Calculated properties

DFT-PBEsol run on aluminum nitride in P6₃/mmc, hexagonal, -0.75% [112̄0] uniaxial strain finished: average transverse strain = 0.091 %
GFN1-xTB (tight binding) run on GeSi₄C₅ in P3m1, trigonal finished: harmonic average of the effective mass of holes over crystal directions = 0.923 m₀, G_Hill = 129.7 GPa, Hill-averaged Young's modulus = 318.9 GPa, stiffness matrix element C11 = 387.7 GPa, stiffness matrix element C12 = 116.5 GPa
PBE+D3(BJ) run on t-selenium, -0.8% biaxial strain parallel to (0001) (remark: without LO-TO splitting) finished: maximum zone-center phonon frequency (no LO-TO splitting) = 201 cm^-1 [experiment: unstrained Se (trigonal, P3121): highest zone-centre phonon = 233 cm⁻¹ (vibrational spectroscopy)]
DFT-PBE run on HfNb₇C₂N₆ in Pmm2, orthorhombic, 15 GPa finished: unit cell dimension a = 4.361 Å, unit-cell edge length b = 4.365 Å, cell parameter along the c axis = 8.864 Å, D_calc = 9.220 g/cm^3, avg. NN distance rNN = 2.182 Å, shortest Hf nearest-neighbour distance = 2.182 Å